First-principles data

ZrTi3Si3Ge [Pm], +1.5% biaxial strain in the (010) plane by PW91 => density of states within about 0.2 eV of the Fermi level 0.328 states/eV per atom
ordered W0.5Mo0.5O3 [P4/mmm, No. 123], at 12 GPa by PET-OMAD-S (machine-learned potential) => volume 13 Å³ per atom
wurtzite CdS [P63mc] by TPSS (remark: doubtful: it includes the strain energy of another functional's geometry) => energy relative to the zinc blende structure -3.58 meV/atom
ordered W0.5Mo0.5Se2, sheet, +2.4% uniaxial strain along a shortest lattice vector, other dimensions held by Stillinger-Weber (force field) => lowest optical phonon at the zone centre (negative if imaginary) 121.8 cm⁻¹
GaSc2N3 [P-3m1] by DFT (PBE) => density 5.124 g/cm³, mean distance to the nearest neighbour 2.206 Å, lattice constant a 3.156 Å, lattice constant c 7.575 Å, mean distance from the Ga site to its 6 nearest neighbours 2.181 Å
PdNi3Si2 [P-3m1] by DFT (PBE) => volume 12 Å³ per atom
Th2Zn [I4/mcm, No. 140] by DFT (PBEsol) => volume 26 Å³ per atom [experiment: volume = 27.33 Å³/atom (diffraction)]
SrIr2 [Fd-3m, No. 227] by PW91 => density of states within about 0.2 eV of the Fermi level 1.099 states/eV per atom
Cu2CdSiSe4 [I-4, No. 82], +1% uniaxial strain along [001] by DFT (PBEsol) => hole mass (harmonic mean over directions) 0.154 m_e, energy relative to the unstrained cell 0.279 meV/atom, uniaxial stress, positive in tension 0.431 GPa
MgAl2O4 [R3m] by DFT-LDA (remark: doubtful: it includes the strain energy of another functional's geometry) => energy of formation -3.4 eV per atom [experiment: MgAl2O4 (Fd-3m): formation enthalpy = -2299 kJ/mol (298 K, NIST-JANAF thermochemical tables)]
Sb2TiScO6 [Pmm2] by DFT (PBE) => net moment 0.0 μB per atom
CsCl-type NiMn by revPBE => net moment 2.2 μB per atom
ordered Hf0.4Zr0.4Ti0.2N [Immm, No. 71], -1% biaxial strain in the (010) plane by DFT (PBEsol) => volume 11 Å³ per atom
Mg2GeZnO4 [P4mm, No. 99] by DFT (PBEsol) => volume 11 Å³ per atom
CoNiO4, sheet by r2SCAN meta-GGA => calculated band gap 0.2 eV
NaBiHfTiO6 [F-43m, No. 216] by DFT (PBEsol) => volume 12 Å³ per atom
SnPdSe4 [P2/m, No. 10] by vdW-DF (remark: doubtful: it relaxed to a cell whose proportions differ from the given one's by over 8%) => energy of formation -0.3 eV per atom
ordered Cd0.5Zn0.5Cl2 [C2/m, No. 12], +2.4% biaxial strain in the (100) plane, other dimensions held by HSE06@PBE => calculated band gap 4.8 eV
Ti2MoCN2 [P3m1, No. 156] by PET-OMAD-S (machine-learned potential) => energy of formation -1.2 eV per atom
NaGaTe2 [I-42d, No. 122], on the lattice of AgGaTe2 by DFT (PBEsol) => calculated smallest direct gap 1.900 eV
Ti4PdPt3Si4 [P-43m] by DFT-LDA => hole mass (harmonic mean over directions) 0.803 m_e
magnesium niobate [P4_2/mnm, No. 136] by DFT (PBE) => density 4.845 g/cm³, mean distance to the nearest neighbour 2.000 Å, lattice constant a 4.771 Å, lattice constant c 9.217 Å [experiment: MgNb2O6 (magnocolumbite, Pbcn): density = 4.99 g/cm³]
lanthanum scandate [Pnma, No. 62], on the lattice of LaYO3 by DFT (PBE) => calculated smallest direct gap 3.636 eV [experiment: unstrained LaScO3 (Pnma): band gap = 6.0 eV (onset of optical conductivity)]
ordered CaTi0.5Zr0.5O3 [P4/mmm, No. 123] by DFT (PBE) => energy of formation -3.1 eV per atom
ordered Cd0.5Zn0.5Se [R3m, No. 160], +1% biaxial strain in the (0001) plane by vdW-DF-cx (remark: without LO-TO splitting) => top optical phonon 221 cm⁻¹
ordered ZnSiS1.5Te1.5 [C2/m, No. 12] by DFT-LDA => calculated band gap 0.0 eV
AlCl3, sheet by HSE06@PBE => electron affinity 1.8 eV
LaFe3Si2 [P6/mmm, No. 191], on the lattice of LaRu3Si2 by WC => net moment 0.6 μB per atom
TaNbSe5 [Cm] by DFT (PBEsol) => volume 28 Å³ per atom
GeZrO3 [Pm-3m, No. 221] by DFT (PBE) => volume 14 Å³ per atom
Mn2Fe3CoNi4 [P4mm, No. 99] by MACE-MPA-0 (machine-learned potential) => bulk modulus 131 GPa
lutetium orthophosphate [I4_1/amd, No. 141], on the lattice of LaPO4 by r2SCAN meta-GGA => calculated band gap 5.3 eV